formula & space group & functional & remark & result & expt. \\
\hline
Zr$_{3}$Ta$_{5}$V$_{16}$ & P3m1 & r²SCAN & the magnetic order is undecided & highest magnetic moment on any atom 0.62 Bohr magnetons; μ_0M_s 0.01 T; magnitude of the spin polarisation P at the Fermi energy 5 %; energy change from FM to the most stable non-FM ordering 0.0 meV per magnetic atom & - \\
Fe$_{2}$CoB & Pnma & r²SCAN & - & highest magnetic moment on any atom 2.45 Bohr magnetons; μ_0M_s 1.87 T; magnitude of the spin polarisation P at the Fermi energy 47 %; energy change from FM to the most stable non-FM ordering 146 meV per magnetic atom & - \\
MnGeI & P-3m1 & r2SCAN+rVV10 & - & highest magnetic moment on any atom 4.33 Bohr magnetons; μ_0M_s 0.00 T; magnitude of the spin polarisation P at the Fermi energy 0.0 %; energy change from FM to the most stable non-FM ordering -66 meV per magnetic atom & - \\
MnVI$_{4}$ & Imma & r2SCAN+rVV10 & - & highest magnetic moment on any atom 4.54 Bohr magnetons; μ_0M_s 0.00 T; energy change from FM to the most stable non-FM ordering -8 meV per magnetic atom & - \\
Sr$_{2}$MnOF$_{5}$ & C2/m & r2SCAN+U & the magnetic order is undecided & highest magnetic moment on any atom 3.42 Bohr magnetons; μ_0M_s 0.41 T; energy change from FM to the most stable non-FM ordering 0.1 meV per magnetic atom & - \\
Ca$_{2}$CoFeO$_{6}$ & P2$_{1}$/c & r2SCAN+U & - & highest magnetic moment on any atom 3.09 Bohr magnetons; μ_0M_s 0.77 T; magnitude of the spin polarisation P at the Fermi energy 100 %; energy change from FM to the most stable non-FM ordering 17 meV per magnetic atom & - \\
CsPb$_{2}$FeO$_{6}$ & C2/m & r2SCAN+rVV10 & - & highest magnetic moment on any atom 3.95 Bohr magnetons; μ_0M_s 0.00 T; energy change from FM to the most stable non-FM ordering -10 meV per magnetic atom & - \\
Cu2O3 & R-3c & r2SCAN+rVV10 & - & highest magnetic moment on any atom 0.83 Bohr magnetons; μ_0M_s 0.00 T; energy change from FM to the most stable non-FM ordering -137 meV per magnetic atom & - \\
Li$_{3}$CuNbO$_{5}$ & P$\bar{1}$ & r²SCAN & the magnetic order is undecided & highest magnetic moment on any atom 0.65 Bohr magnetons; μ_0M_s 0.00 T; energy change from FM to the most stable non-FM ordering 0.0 meV per magnetic atom & - \\
NbFeBe4 & P-6m2 & r²SCAN & - & highest magnetic moment on any atom 1.35 Bohr magnetons; μ_0M_s 0.00 T; magnitude of the spin polarisation P at the Fermi energy 0.0 %; energy change from FM to the most stable non-FM ordering -9 meV per magnetic atom & - \\
NaFe$_{2}$O$_{3}$ & P$\bar{3}$m1 & r²SCAN & - & highest magnetic moment on any atom 3.59 Bohr magnetons; μ_0M_s 0.00 T; magnitude of the spin polarisation P at the Fermi energy 0.0 %; energy change from FM to the most stable non-FM ordering -14 meV per magnetic atom & - \\
YMn₂B₂ & I4/mmm & GGA-PBE & - & highest magnetic moment on any atom 1.43 Bohr magnetons; μ_0M_s 0.00 T; magnitude of the spin polarisation P at the Fermi energy 0.0 %; energy change from FM to the most stable non-FM ordering -12 meV per magnetic atom & - \\
Al17Mo4S32 & P-4m2 & r²SCAN & the magnetic order is undecided & highest magnetic moment on any atom 0.18 Bohr magnetons; μ_0M_s 0.01 T & - \\
Lu2ZnMnO6 & P21/c & r²SCAN & - & highest magnetic moment on any atom 2.50 Bohr magnetons; μ_0M_s 0.33 T; energy change from FM to the most stable non-FM ordering 1 meV per magnetic atom & - \\
Mn$_{4}$FeCo$_{3}$ & P4/nmm & r²SCAN & - & highest magnetic moment on any atom 3.42 Bohr magnetons; μ_0M_s 0.00 T; magnitude of the spin polarisation P at the Fermi energy 0.0 %; energy change from FM to the most stable non-FM ordering -124 meV per magnetic atom & - \\
KAgMnCl$_{6}$ & I$\bar{4}$ & r2SCAN+U & - & highest magnetic moment on any atom 3.77 Bohr magnetons; μ_0M_s 0.00 T; magnitude of the spin polarisation P at the Fermi energy 0.0 %; energy change from FM to the most stable non-FM ordering -5 meV per magnetic atom & - \\
FeBPO$_{4}$(OH)$_{2}$ & P3$_{2}$21 & r2SCAN+U & the magnetic order is undecided & highest magnetic moment on any atom 3.51 Bohr magnetons; μ_0M_s 0.45 T & - \\
Fe$_{2}$NiGa & F$\bar{4}$3m & r²SCAN & - & highest magnetic moment on any atom 2.86 Bohr magnetons; μ_0M_s 1.32 T; magnitude of the spin polarisation P at the Fermi energy 11 %; energy change from FM to the most stable non-FM ordering 101 meV per magnetic atom & saturation moment per atom 1.222 μB (inverse Heusler, Hg2CuTi type, SQUID magnetometry) \\
BaMoF$_{5}$ & C2/c & r2SCAN+U & - & highest magnetic moment on any atom 1.71 Bohr magnetons; μ_0M_s 0.00 T; energy change from FM to the most stable non-FM ordering -5 meV per magnetic atom & - \\
Ag$_{5}$Mn$_{4}$O$_{10}$ & P1 & r2SCAN+U & - & highest magnetic moment on any atom 3.34 Bohr magnetons; μ_0M_s 0.67 T; energy change from FM to the most stable non-FM ordering 5 meV per magnetic atom & - \\
CsMo$_{2}$Br$_{6}$Cl & I4$_{1}$/amd & r2SCAN+U+rVV10 & - & highest magnetic moment on any atom 2.19 Bohr magnetons; μ_0M_s 0.00 T; energy change from FM to the most stable non-FM ordering -28 meV per magnetic atom & - \\
Mn$_{2}$NbN$_{3}$ & Cc & r²SCAN & - & highest magnetic moment on any atom 3.69 Bohr magnetons; μ_0M_s 0.00 T; energy change from FM to the most stable non-FM ordering -265 meV per magnetic atom & - \\
La$_{5}$YGe$_{2}$N$_{2}$ & P4mm & r²SCAN & - & highest magnetic moment on any atom 0.25 Bohr magnetons; μ_0M_s 0.16 T; magnitude of the spin polarisation P at the Fermi energy 33 %; energy change from FM to the most stable non-FM ordering 28 meV per magnetic atom & - \\
Ag$_{3}$NiSbO$_{5}$ & C2/m & r²SCAN & the magnetic order is undecided & highest magnetic moment on any atom 1.64 Bohr magnetons; μ_0M_s 0.17 T; magnitude of the spin polarisation P at the Fermi energy 4 %; energy change from FM to the most stable non-FM ordering -1 meV per magnetic atom & - \\